Simulation summary

Compound  Space group  System  Theory  Remark  Result  measured
C1 Ge7 Si8  P1  neutral vacant Si site (site 3 of 4), vs. pure elements, 32 atoms/cell  PBEsol  -  formation energy 2.56 eV  -
ordered Sn$_{0.5}$Ge$_{0.5}$Te  P4/mmm  -  PBEsol  -  volume 28.5 Å³ per atom  -
orthorhombic GeS  Pnma  -  rVV10  -  volume 22.2 Å³ per atom  volume = 20.48 Å³/atom (diffraction)
zinc-blende GeC  F-43m  -  PET-OMat-S (machine-learned potential)  -  bulk modulus 163 GPa  -
ordered Sc$_{0.6}$Al$_{0.4}$N  C2/m  -  vdW-DF-C09  doubtful: it includes the strain energy of another functional's geometry  formation energy -2.02 eV per atom  -
θ-Al$_2$Cu  -  (101) face, 7.5 Å slab  r²SCAN  -  surface energy 1.22 J/m²  -
Nb2V2CN3  Cm  (010) surface, 7.6 Å film  PBE  -  density of states within about 0.2 eV of the Fermi level 0.469 states/eV per atom  -
ordered In$_{0.3}$Ga$_{0.5}$Al$_{0.2}$Sb  Pm  -  PBE  -  volume 32.0 Å³ per atom  -
cadmium metastannate  R32  substitutional N impurity at the O site (4-fold site), with 16.7% nitrogen  PBEsol  -  lattice constant a 5.574 Å; lattice constant c 14.60 Å; mean distance from the doped site to its 4 nearest neighbours 2.172 Å; change in volume per atom 1.111 %  -
ordered In$_{0.5}$Al$_{0.5}$Bi  R-3m  (11-20) face, 6.4 Å slab  PBE  -  work function 4.04 eV  -
Mo1 N2 V1  P-3m1  (10-10) face, 7.2 Å slab  PBEsol  -  surface energy 2.44 J/m²  -
Cd2 S3 Zn1  I-4m2  -  PET-MAD-S 1.6+D3(BJ) (machine-learned potential)  -  volume 22.9 Å³ per atom  -
Ge1 Sc2 Se1 Te3  Imm2  (100) face, 8.7 Å slab  BLYP  -  electron affinity 3.81 eV  -
MgCdPCl  I212121  Se substituting for P, 1 in 8  PBE  -  lattice constant a 6.004 Å; lattice constant b 6.378 Å; lattice constant c 11.96 Å; mean distance from the doped site to its 4 nearest neighbours 2.645 Å; change in volume per atom 1.566 %  -
PbSn3O8  Cmmm  (010) surface, 6.8 Å film  PBEsol  -  ionization potential 7.66 eV  -
ordered Sb$_2$Se$_{1.5}$Te$_{1.5}$  C2/m  -  PBE  -  lattice constant a 21.20 Å; lattice constant b 4.199 Å; lattice constant c 7.232 Å; density 5.734 g/cm³; mean distance to the nearest neighbour 2.898 Å; β of the conventional cell 95.46 °  -